DFT results

formula  space group  case  method  remark  result  expt.
As2Li4Zn  R-3m  -  DFT (PBEsol)  -  mean long-wavelength refractive index 2.656  -
LaO3Sc  P-6m2  -  DFT (PBEsol)  -  mean long-wavelength refractive index 2.001  LaO3Sc (Pnma): refractive index 2.11 (film, ellipsometry at 400 nm)
matlockite-type BaFI  P4/nmm  -  DFT (PBEsol)  -  mean long-wavelength refractive index 1.971; birefringence n∥ − n⊥ relative to the optic axis -0.049  -
Al3As2P  P3m1  -  DFT (PBEsol)  -  mean long-wavelength refractive index 3.019; birefringence n∥ − n⊥ relative to the optic axis -0.004  -
CsScSe2  R-3m  -  DFT (PBEsol)  -  mean long-wavelength refractive index 2.639  -
SiO2  P6322  +3.38% shear strain between [11-20] and [1-100]  AK13  -  mean long-wavelength refractive index 1.422  unstrained SiO2 (amorphous): refractive index 1.46 (infrared)
GeMgO8P2  C2/m  -  DFT (PBEsol)  -  mean long-wavelength refractive index 1.758  -
BaC2  C2/m  using the CaC2 cell parameters  DFT (PBEsol)  doubtful  mean long-wavelength refractive index 2.527  -
ScGa2AlN4  P2/m  -  DFT (PBEsol)  -  mean long-wavelength refractive index 2.812  -
O2Sc2Se  P-3m1  -  DFT (PBEsol)  -  mean long-wavelength refractive index 2.705  -
Ba2F2Se  I4/mmm  -  DFT (PBEsol)  -  mean long-wavelength refractive index 2.049; birefringence n∥ − n⊥ relative to the optic axis -0.170  -
Cu3TaS3Te  R3m  -  DFT (PBEsol)  -  mean long-wavelength refractive index 2.727; birefringence n∥ − n⊥ relative to the optic axis 0.040  -
B2BaGeO6  R-3  -  DFT (PBEsol)  -  mean long-wavelength refractive index 1.827; birefringence n∥ − n⊥ relative to the optic axis -0.111  -
Be3Cd2S7Zn2  R3m  -  DFT (PBEsol)  -  mean long-wavelength refractive index 2.435  -
Al3Ga2InP6  P-4m2  -  DFT (PBEsol)  -  mean long-wavelength refractive index 3.085  -
GaO3Si  P-31m  -  DFT (PBEsol)  -  mean long-wavelength refractive index 1.885; birefringence n∥ − n⊥ relative to the optic axis 0.083  -